Simulation summary

When tetragonal SrSnO₃ is calculated with PBE0@PBE, the theoretical band-gap energy is 3.75 eV. In the lab, SrSnO3 (orthorhombic perovskite, Pnma) shows a band gap of 4.27 eV (indirect). We ran PBE on the 4H-Ge (0001) surface (13.3 Å film, hydrogen-capped) and found that its E_surf with the bulk solid and H₂ molecules as reference states is 0.239 J/m². When the body-centered cubic K (110) surface (11.2 Å film) is calculated with r²SCAN, the theoretical band-gap energy is 0.00 eV. Experimentally, bulk K (Im-3m) has a band gap of 0 eV (a metal, no gap). We ran PBE+D3(BJ) on a nanosheet of vulcanite (CuTe) (2 layers) and found that its average nearest-neighbor distance is 2.588 Å, its vertical height h between the lowest and highest atoms is 10.68 Å and its average spacing between adjacent layers is 6.777 Å.